First-principles data

- NdNiO3 [Pnma]: PBE volume 11.3 Å³/atom [expt.: volume 11.02 Å³/atom (diffraction)]
- tetragonal Mn₂Ti₅N₂ [I4/mmm, #139]: r2SCAN volume 12.1 Å³/atom